First-principles data

## dicesium chromate (Cs₂CrO₄) (No. 12), compare: structure
GGA-PBEsol results
PBEsol equilibrium volume: 20.99 Å^3/atom
E_f (PBEsol): -2.062 eV atom⁻¹
observed: Cs2CrO4 (Pnma): volume = 20.71 Å³/atom (diffraction), formation enthalpy = -341.45 kcal/mol (298.15 K, solution calorimetry)

## Fe2TiGa (Fm-3m), compare: mixture
GGA-PBEsol results
PBEsol equilibrium volume: 11.89 Å^3/atom
E_f (PBEsol): -0.413 eV atom⁻¹
largest magnetic moment on any atom in GGA-PBEsol: 0.57 μ_B
observed: volume = 12.54 Å³/atom (diffraction)

## K3 Lu7 Na2 O13 (No. 31), compare: mixture
GGA-PBEsol results
PBEsol equilibrium volume: 14.09 Å^3/atom
E_f (PBEsol): -2.955 eV atom⁻¹

## B2 Be1 C2 (No. 59), compare: mixture
GGA-PBEsol results
PBEsol equilibrium volume: 7.70 Å^3/atom
E_f (PBEsol): -0.096 eV atom⁻¹

## monoclinic dysprosium sesquioxide, compare: structure
GGA-PBEsol results
remark: 4f levels left out
PBEsol equilibrium volume: 13.46 Å^3/atom
E_f (PBEsol): -3.634 eV atom⁻¹
observed: Dy2O3 (Ia-3): volume = 15.01 Å³/atom (diffraction), formation enthalpy = -1863.1 kJ/mol, or -3.8619 eV/atom (298 K)

## Cd2 S4 Sn1 (No. 74), compare: mixture
GGA-PBEsol results
PBEsol equilibrium volume: 22.82 Å^3/atom
E_f (PBEsol): -0.509 eV atom⁻¹

## KLi4Br5 (P21), compare: mixture
GGA-PBEsol results
PBEsol equilibrium volume: 27.67 Å^3/atom
E_f (PBEsol): -1.563 eV atom⁻¹

## As4 Ba2 La3 (No. 166), compare: mixture
GGA-PBEsol results
PBEsol equilibrium volume: 34.80 Å^3/atom
E_f (PBEsol): -1.304 eV atom⁻¹